DFT results

Crystal, Space group, System, Method, Remark, Result, experiment
ordered Pd₃Se₀.₅S₀.₅, "C2/m, #12", 2/2 SL, HISS, -, density of states within about 0.4 eV of the Fermi level 0.242 states/eV per atom, -
ordered Hg₀.₅Cd₀.₅S₀.₅Se₀.₅, "R3m, #160", -, r²SCAN, -, density 6.398 g/cm³; mean distance to the nearest neighbour 2.586 Å; lattice constant a 4.269 Å; lattice constant c 41.84 Å; mean distance from Se to its 4 nearest neighbours 2.652 Å, -
YCo₂Si, "Cmcm, #63", -, GGA-PBEsol, -, volume 14.9 Å³/atom, -
BaPd₂Ga, "R-3m, #166", -, GGA-PBEsol, -, density of states within about 0.4 eV of the Fermi level 0.467 states/eV per atom, -
1T-NbSe2, P-3m1, -, HSE06+D3(BJ), -, calculated band gap 0.00 eV, "NbSe2 (P63/mmc): band gap = 0 eV (a metal, no gap)"
VMo2Si3C6, P3m1, -, PET-MAD-S 1.6 (machine-learned potential), -, formation energy 0.08 eV/atom, -
BaPdRuSi2, I-4m2, -, LDA, -, density of states within about 0.4 eV of the Fermi level 0.373 states/eV per atom, -
NbMoIr₂Co₄, "Pm, #6", 1/1 SL, GGA-PBEsol, -, formation energy -0.26 eV/atom, -
Pt₁₀SnPb, "Pmmm, #47", 1/1 SL, PET-OMat-S (machine-learned potential), -, shear modulus (Hill average) 26.81 GPa; Young's modulus (Hill average) 76.90 GPa; Poisson's ratio (Hill average) 0.434; longitudinal speed of sound in a polycrystal 3.491 km/s; transverse speed of sound in a polycrystal 1.189 km/s; elastic Debye temperature 157.8 K, -
ordered Sr₀.₅Ca₀.₅O, "R-3m, #166", 1/1 SL, AM05, -, bulk modulus 100 GPa, -
Cu3AsS4, P-43m, -, optB88-vdW, -, density of states within about 0.4 eV of the Fermi level 0.378 states/eV per atom, -
MgSc₂O, "R-3m, #166", -, GGA-PBEsol, -, elastic constant C33 150.4 GPa; elastic constant C44 30.08 GPa; Poisson's ratio (Hill average) 0.278; longitudinal speed of sound in a polycrystal 6.530 km/s; transverse speed of sound in a polycrystal 3.622 km/s; elastic Debye temperature 468.5 K, -
PtGaSi, "P4/nmm, #129", -, SevenNet-l3i5 (machine-learned potential), -, shear modulus (Hill average) 11.22 GPa; Young's modulus (Hill average) 32.56 GPa; elastic constant C11 126.4 GPa; elastic constant C12 91.34 GPa; elastic constant C13 119.4 GPa; elastic constant C33 150.7 GPa, -
NbTaCo₃Ag, "R3m, #160", -, r²SCAN, -, density 11.33 g/cm³; mean distance to the nearest neighbour 2.525 Å; lattice constant a 4.857 Å; lattice constant c 12.02 Å; mean distance from Ag to its 6 nearest neighbours 2.445 Å, -
alpha-VIr, Cmmm, -, GGA-PBEsol, -, formation energy -0.53 eV/atom, -
ordered Zr₀.₅Ti₀.₅PtSi₂, "C2/m, #12", 2/2 SL, GGA-PBEsol, -, density of states within about 0.4 eV of the Fermi level 0.308 states/eV per atom, -
TaVMo₂Mn₂Ge₂, "P-4m2, #115", 2/2 SL, PET-OMat-S (machine-learned potential), -, formation energy -0.06 eV/atom, -
PdAu, "Fd-3m, #227", 2/2 SL, r²SCAN, -, density 15.37 g/cm³; mean distance to the nearest neighbour 2.771 Å; lattice constant a 6.400 Å; mean distance from Au to its 8 nearest neighbours 2.771 Å; mean distance from Pd to its 8 nearest neighbours 2.771 Å, -
Rh2SnSiS2, P-1, 4 + 4 superlattice, SOGGA11, doubtful: it includes the strain energy of another functional's geometry, formation energy -0.56 eV/atom, -
SrAuSn2, Cmcm, -, N12, -, formation energy -0.48 eV/atom, -
CaZnP, "C2/m, #12", -, HSE, -, formation energy -0.83 eV/atom, -
NaLiB2C2, P-6m2, 4 + 4 superlattice, r²SCAN, -, electron effective mass 0.36 m_e, -
Ta₄CuGa, "I422, #97", -, r²SCAN, -, density of states within about 0.4 eV of the Fermi level 0.654 states/eV per atom, -
ordered Hf₀.₅Ti₀.₅S₂, "P-3m1, #164", 4/4 SL, r²SCAN+D3(BJ), -, density 4.731 g/cm³; mean distance to the nearest neighbour 2.482 Å; lattice constant a 3.530 Å; lattice constant c 46.14 Å; mean distance from Hf to its 6 nearest neighbours 2.518 Å; mean distance from Ti to its 6 nearest neighbours 2.446 Å, -
Co2ZrSi2, I4/mmm, -, BEEF-vdW, -, formation energy -0.77 eV/atom, -
CaPd₂GeSi, "I4mm, #107", -, HSE, -, calculated band gap 0.00 eV, -
Zr₂CuRh, "Cmmm, #65", 2/2 SL, GGA-PBEsol, -, density 8.514 g/cm³; mean distance to the nearest neighbour 2.776 Å; lattice constant a 6.588 Å; lattice constant b 6.631 Å; lattice constant c 12.46 Å; mean distance from Rh to its 13 nearest neighbours 2.969 Å, -
ordered Rb₀.₅K₀.₅BaP, "P-4m2, #115", 1/1 SL, r²SCAN, -, volume 38.2 Å³/atom, -
zirconium orthogermanate, "I4₁/a, #88", -, HSE, -, onset of strong absorption (10 per μm) 6.124 eV; reflectance at 589 nm 11.67 %; refractive index at 589 nm 2.038; extinction coefficient at 589 nm 0.000; refractive index at 193 nm 2.561; extinction coefficient at 193 nm 0.366, -
LaScAg₂Cd₂P₄, "P3m1, #156", 1/1 SL, BEEF-vdW, -, volume 21.5 Å³/atom, -
ScCo₃B₂, "P6/mmm, #191", -, PBEsol+DMFT, -, largest lasting moment of a d shell in the paramagnet 0.130 μB; largest instantaneous moment of a d shell 1.407 μB; mass enhancement of the quasiparticles 1.293, -
MnFeCo2Si2, P21/c, 2 + 2 superlattice, GGA-PBEsol, -, density of states within about 0.4 eV of the Fermi level 0.760 states/eV per atom; spin polarisation near the Fermi level -30.16 %; largest spin moment on one atom 2.783 μB, -